Computed values

* (10-11) hexagonal Fe3Ge surface, 12.0 Å film: optPBE-vdW work function Φ 4.5 eV
* (001) Nb4GeSe8 surface (space group F-43m), 5.2 Å film: HSE06 hybrid DFT (remark: doubtful: the run may have ended in a false, metastable or unconverged electronic or spin state) calculated electronic band gap 0.0 eV
* silver aluminium sulfide (space group P3m1), Na atom occupying an Ag lattice site (NaAg), 1 in 9: DFT-LDA calculated largest energy gap near the Fermi level 1.654 eV, calculated highest occupied to lowest unoccupied eigenvalue gap 1.654 eV; vs measured: AgAlS2 (I-42d): band gap = 3.19 eV (the energy of the direct band-edge exciton, at 300 K, by thermoreflectance spectroscopy, on a single crystal)
* CaGa2Al (space group Pnma): HSE06 hybrid DFT near-Fermi-level density of states (DOS, window half-width ≈ 0.4 eV) 0.230 states/eV per atom
* cesium tetrafluoroantimonate(III) (space group C2), (100) facet, 15.1 Å film: HSE03 calculated electronic band gap 5.5 eV
* Ru2PtNiAl4 (space group P4mm), Pd atom occupying a Ru lattice site (PdRu) (14-fold site), 1 in 8: r2SCAN meta-GGA (remark: doubtful) substitution energy -0.6 eV
* CdCl2-type cobalt(II) chloride, 2D slab, 1 layer: HSE06 hybrid DFT maximum local spin moment 2.677 μ_B
* Ni2InSn (space group Pmm2), neutral In vacancy (VIn) (next to 2 In, 6 Ni and 1 Sn), 24-atom cell: r2SCAN meta-GGA near-Fermi-level density of states (DOS, window half-width ≈ 0.4 eV) 0.525 states/eV per atom
* (11-20) ordered Hf0.5Zr0.5Cu3 surface (space group R-3), 7.4 Å film: MACE-MPA-0 (machine-learned potential) E_surf 1.5 J/m²
* Fe13Ir3 (space group P4/mmm): r2SCAN meta-GGA ΔE_f -0.1 eV/atom
* NaYTl2Cl6 (space group R-3): HISS calculated electronic band gap 5.7 eV
* InGa5AlP7 (space group Imm2), neutral Ga vacancy (site 3 of 5), 28-atom cell, from the pure elements: DFT-LDA (remark: doubtful: it includes the strain energy of another functional's geometry) energy of formation 4.4 eV
* SrCaMgAsSb (space group Cmc2_1): PET-MAD-S 1.6 (machine-learned potential) lowest Γ-point phonon frequency excluding acoustic modes (imaginary reported as negative) 61.44 cm^-1
* Ru2Cu7Al3 (space group P3m1), Zn atom occupying a Cu lattice site (ZnCu) (next to 4 Al and 10 Cu), 3.57% Zn: DFT-LDA near-Fermi-level density of states (DOS, window half-width ≈ 0.4 eV) 0.508 states/eV per atom
* HfSnS3Te (space group P3m1): r2SCAN+D3(BJ) (remark: doubtful) near-Fermi-level density of states (DOS, window half-width ≈ 0.4 eV) 0.219 states/eV per atom
* ordered Si2Se0.25S0.75 (space group Cm): rev-vdW-DF2 (remark: doubtful: it relaxed to a cell whose proportions differ from the given one's by over 8%) shear modulus (VRH average) 27.64 GPa, Young's modulus (Voigt–Reuss–Hill average) 66.86 GPa, highest Γ-point phonon frequency of the simulation cell 536.3 cm^-1, ΔE_mix vs. Cmcm Si2Se and Cmcm Si2S 0.314 meV atom⁻¹, Poisson's ratio (Voigt–Reuss–Hill average) 0.209
* BaScZn2 (space group P4/mmm): optB88-vdW (remark: doubtful: it includes the strain energy of another functional's geometry) ΔE_f -0.2 eV/atom
* (10-10) Ca3IrAl3Si2 surface (space group P-62m), 17.8 Å film: rev-vdW-DF2 (remark: doubtful: it includes the strain energy of another functional's geometry) E_surf 1.2 J/m²
* (110) Mg5Zn surface (space group P4/mmm), 6.7 Å film: r2SCAN meta-GGA E_surf 0.8 J/m²
* Na3InP2 (space group P21/c), Ge substituting for In (site 1 of 2), 1 in 8: PET-OMAD-S (machine-learned potential) substitution energy 0.4 eV
* C15 TiCo2 (space group Fd-3m), Al atom occupying a Ti lattice site (AlTi), 1 in 8: optB86b-vdW (remark: doubtful: it includes the strain energy of another functional's geometry) substitution energy 0.2 eV
* (11-20) cesium bromide surface (space group P6_3/mmc), 12.4 Å film: rMS-RPBEl (remark: doubtful: it includes the strain energy of another functional's geometry) E_surf 0.1 J/m²
* GaSF, Cd atom occupying a Ga lattice site (CdGa) in a sheet, 1 in 12: r2SCAN meta-GGA lattice constant a 3.623 Å, b-axis length 5.117 Å, height difference Δz between the highest and lowest atoms 4.440 Å, mean separation between the doped site and its nearest neighbour (NN) 2.009 Å, per-atom area change ΔA/A_0 0.826 %
* ordered K0.5Na0.5Sr0.5Ca0.5Br3 (space group R3): DFT-LDA ΔE_f -2.2 eV/atom